Calculated properties

crystal & space group & case & functional & remark & result & lab value \\
\hline
Ru₂Gd₅O₁₂ & C2/m, monoclinic & - & Boltzmann equation in r2SCAN & without scattering by spins & ratio of κ_L in the most conductive direction to that in the least conductive at 300 K (Boltzmann transport, r²SCAN) 1.42; κ_lat along the lowest-conductivity axis (T = 300 K, BTE, r²SCAN) 8.10 W m⁻¹ K⁻¹; directionally averaged lattice contribution to the thermal conductivity at 300 K (DFT, r2SCAN) 9.5 W m⁻¹ K⁻¹ & - \\
Al₂Sr₂BaGe₂ & Immm, orthorhombic & - & r2SCAN meta-GGA & - & calculated band gap E_g 0.00 eV & - \\
(202̄3) Be₃CaO₄ surface & P6̄2c, hexagonal & - & r2SCAN meta-GGA & - & surface formation energy 1.12 J/m² & - \\
NbI₄ & Cmc2₁, orthorhombic & - & r2SCAN+D4 & - & E_form -0.58 eV/atom & formation enthalpy -0.539 eV/atom \\
Au₂Ag₃Ba & P6/mmm, hexagonal & - & r2SCAN, intrinsic part, bands filled at 300 K & - & r2SCAN SHC 553 ħ/e S/cm & - \\
Th₂PbO₂ & P3̄m1, trigonal & - & r2SCAN meta-GGA & - & volumetric mass density 10.58 g/cm³; energy above the convex hull of competing phases 174 meV atom⁻¹; crystal binding energy relative to isolated atoms 6.61 eV/atom; Fermi-level density of states 0.45 per eV per atom & - \\
monoclinic CuO & C2/c, monoclinic & - & r2SCAN+U & - & shear modulus 29 GPa; modulus of elasticity 79 GPa & shear modulus 47 GPa (polycrystal, measured elastic data extrapolated to full density), Young's modulus 125 GPa (polycrystal, measured elastic data extrapolated to full density) \\
CrAlB & Cmcm & spin-orbit: if heavy & r2SCAN meta-GGA & - & e-ph-limited resistivity at 300 K, minimised over current direction 17.11 μΩ·cm; ρ_max/ρ_min over crystal directions 6.01; phonon contribution to the resistivity at 77 K from Ziman's formula with the r2SCAN functional and any spin-orbit coupling (SOC) correction 1.48 μΩ·cm; temperature coefficient of the phonon-limited resistivity at 300 K (r2SCAN, with any spin-orbit correction) 0.481 % per K; r2SCAN Drude scattering time τ of electrons at 300 K, including any SOC correction 45.6 fs; unscreened plasma frequency (r2SCAN, spin-orbit corrected where applicable) 1.91 eV & - \\
α-KrF₂ & I4/mmm, tetragonal & element: F, hole: whole & r2SCAN, with a whole hole & - & first-inflection energy of the fluorine K absorption edge with a full 1s core hole 682.1 eV; position of the first F K-edge XANES peak (full core hole) 682.4 eV; σ_abs at the first F K-edge XAS peak (FCH) 0.852 Mb; F K-edge XANES main peak position with a full core hole 682.4 eV & - \\
TiCu₃NaSe₄ & P4̄3m, cubic & temperature: 300 & r2SCAN meta-GGA & - & κ_L,c(300 K) from DFT (r2SCAN) + phonon BTE 1.60 W m⁻¹ K⁻¹ & - \\
YB2C & Pbam & spin-orbit: if heavy & r2SCAN meta-GGA & - & e-ph-limited resistivity at 300 K, minimised over current direction 21.08 μΩ·cm; ρ_max/ρ_min over crystal directions 1.82; phonon contribution to the resistivity at 77 K from Ziman's formula with the r2SCAN functional and any spin-orbit coupling (SOC) correction 1.72 μΩ·cm; temperature coefficient of the phonon-limited resistivity at 300 K (r2SCAN, with any spin-orbit correction) 0.501 % per K; r2SCAN Drude scattering time τ of electrons at 300 K, including any SOC correction 12.0 fs; unscreened plasma frequency (r2SCAN, spin-orbit corrected where applicable) 3.74 eV & - \\
CuPt-ordered InAs₀.₅P₀.₅ & - & temperature: 300 & r2SCAN meta-GGA & - & κ_L,c(300 K) from DFT (r2SCAN) + phonon BTE 35.10 W m⁻¹ K⁻¹ & - \\